Simulation summary

We ran HSE06 on monoclinic B1 Lu1 [P21/m, #11] and found that its average DOS within approximately ±0.4 eV of the Fermi level is 0.446 states/eV per atom and its highest Gamma-point phonon wavenumber of the calculated cell is 928.2 cm^-1.
We ran LDA+U on cubic F6 Fe1 Pb1 [Fm-3m, #225] and found that its calculated bandgap is 0.00 eV.
When rhombohedral S3 Se3 Sn2 V1 [R3, #146] is calculated with r2SCAN+D3(BJ), the average DOS within approximately ±0.2 eV of the Fermi level is 0.280 states/eV per atom.
We ran PET-MAD-S 1.6 (machine-learned potential) on tetragonal Al1 Mo1 Nb4 [P4/mmm, #123] and found that its lowest zone-centre optic mode frequency (negative when imaginary) is 79.44 cm^-1.
We ran LDA on orthorhombic calcium fluoride [Pnma, #62] and found that its energy relative to the fluorite phase is 31.75 meV/atom.
We ran PET-OMat-S (machine-learned potential) on rhombohedral Cd2 Hg2 S3 Te1 [R3m, #160] and found that its lowest zone-centre optic mode frequency (negative when imaginary) is 17.69 cm^-1.
We ran Tersoff (force field) on hexagonal-diamond germanium (+2% uniaxial strain along [1-100], other dimensions held) (remark: without LO-TO splitting) and found that its top zone-centre optical mode is 325 cm^-1. As measured, unstrained Ge (4-layer polytype, P63/mmc) has a highest zone-centre phonon of 299 cm⁻¹ (powder, Raman).
We ran HSE06 on orthorhombic bismuth antimonate [Cmc21, #36] and found that its calculated Eg (direct) is 4.234 eV.